Calculated properties

Formula, Symmetry, System, lab value, Theory, Remark, Result
Au₂Ag₆Sb, #71, -, -, r2SCAN+SOC, doubtful, density of states N(E) averaged over approximately EF ± 0.2 eV 0.243 states/eV per atom
PbHg₃SSe₃, #156, -, -, HSE06, -, me* 0.12 m₀
Mg₅SSeTe₃, #160, +1.2% uniaxial strain along [1-100], -, PBEsol, -, atomic volume 30 Å³/atom
MnCo₃, #123, -, "Co0.75Mn0.25 (alloy, Fm-3m): ordered moment = 0.6 μB (for Co, average moment)", PBEsol, -, spin polarisation near the Fermi level -28.11 %; largest on-site spin moment 2.631 μ_B
Hf₂Co, #140, -, -, HSE06, -, B0 140 GPa
Mg₄CuO₅, #71, -, -, MACE-MPA-0 (machine-learned potential), -, atomic volume 10 Å³/atom
BiAs₂InSe₂Te₄, #6, -, -, r2SCAN, doubtful: it includes the strain energy of another functional's geometry, E_form -0.1 eV per atom
CuBiO₂, #11, -, -, r2SCAN, -, atomic volume 16 Å³/atom
Au₃Sc₃S₃Te₂Se, #8, -, -, PBEsol, -, mean Sc-site bond distance (CN = 4) 2.612 Å
Na2FeH4, I4/mmm, -, -, PBEsol, doubtful, elastic Debye temperature θD 557.0 K
Rb2CuAuCl2Br4, I4/mmm, at 1 GPa, -, HLE17, -, calculated lowest direct bandgap 0.570 eV
Pu₂SOF₂, #115, P-4m2 order with 33% unlike pairs, -, HSE06, -, total magnetic moment per atom 1.7 Bohr magnetons per atom
HZO, #65, -, -, HSE06, -, maximum distance from O to its first-shell neighbors 2.104 Å
C6H4BCl3N2Se, C2/m, at 6 GPa, "C6H4BCl3N2Se (C2/m) at ambient pressure: volume = 14.43 Å³/atom (296 K, diffraction)", r2SCAN+D3(BJ), -, atomic volume 11 Å³/atom
Ba₂Ag₂ZnO₂S₂, #139, -, -, PBEsol, -, E_form -1.5 eV per atom
SmTeF, #129, -, -, MGGAC, -, total magnetic moment per atom 1.7 Bohr magnetons per atom
TlSe-type TlInS2, I4/mcm, -, -, PBEsol, -, frequency of the lowest Γ-point optical mode (negative values denote imaginary frequencies) 13.07 1/cm
Rh3ReAs4, Pm, -2% biaxial strain in the (001) plane, -, MS-B86bl, -, density of states N(E) averaged over approximately EF ± 0.2 eV 0.470 states/eV per atom
silver arsenate, #161, "+1% uniaxial strain along [11-20], other dimensions held", "unstrained Ag3AsO4 (P-43n): band gap = 1.55 eV (powder, diffuse reflectance)", LDA, doubtful: the gap is so narrow that the bands may be crossed or inverted, calculated lowest direct bandgap 0.157 eV
Rb₃RhO₄, #139, -, -, vdW-DF2, -, density of states N(E) averaged over approximately EF ± 0.2 eV 0.484 states/eV per atom; spin polarisation near the Fermi level 99.07 %; largest on-site spin moment 0.916 μ_B
C₁₀H₄N₄S₄, #14, at 4 GPa, "C10H4N4S4 (P21/c) at ambient pressure: optical gap = 2.61 eV (powder, diffuse reflectance)", HSE06+D3, -, calculated lowest direct bandgap 2.177 eV; hole effective mass mh* harmonically averaged over directions 0.863 m₀
Ta₂Mo₂CN₃, #156, +0.5% uniaxial strain along [0001], -, r2SCAN, -, calculated band gap 0.0 eV
TaZn₇, #225, "+3% uniaxial strain along [111], other dimensions held", -, SCAN, -, density of states N(E) averaged over approximately EF ± 0.2 eV 0.255 states/eV per atom
Pd₅AuSn₃, #193, at 5 GPa, -, HSE06, -, density of states N(E) averaged over approximately EF ± 0.4 eV 0.243 states/eV per atom